CsNaS [P$\bar{6}$m2]
functional: HSE06
theoretical lowest direct band-gap energy E$_{dir}$: 2.860 eV
directional harmonic mean hole mass ⟨1/m$_h$*⟩⁻¹: 0.883 m_0
shear modulus (VRH average): 9.99 GPa
Hill-averaged Young's modulus: 25.61 GPa
stiffness matrix element C11: 40.41 GPa
stiffness matrix element C12: 19.34 GPa

Br$_4$Cl$_2$CsLiZr [C2]
functional: rev-vdW-DF2
theoretical lowest direct band-gap energy E$_{dir}$: 3.021 eV

BaMg2O3 [Immm], at 4 GPa
functional: GW (G0W0@r2SCAN)
theoretical lowest direct band-gap energy E$_{dir}$: 5.538 eV

TeZn [F$\bar{4}$3m], sheared by +1.5% between the [001] and [110] axes
functional: r2SCAN
theoretical lowest direct band-gap energy E$_{dir}$: 1.738 eV
experiment: unstrained TeZn (F-43m): band gap 2.39 eV (2 K)

CdF$_6$Tl$_2$Zn [Fm$\bar{3}$m]
functional: DD-RSH-CAM
theoretical lowest direct band-gap energy E$_{dir}$: 6.686 eV

AsGaIn$_3$P$_3$ [Cm], ε$_{biax}$ = -1.2% in the (001) plane
functional: GW (G0W0@r2SCAN)
theoretical lowest direct band-gap energy E$_{dir}$: 1.159 eV

Ca4N2BrI [R-3m]
functional: HSE06
theoretical lowest direct band-gap energy E$_{dir}$: 3.498 eV
directional harmonic mean hole mass ⟨1/m$_h$*⟩⁻¹: 0.643 m_0

LiPZn [F$\bar{4}$3m], pressure: 9 GPa
functional: ωB97X
theoretical lowest direct band-gap energy E$_{dir}$: 7.894 eV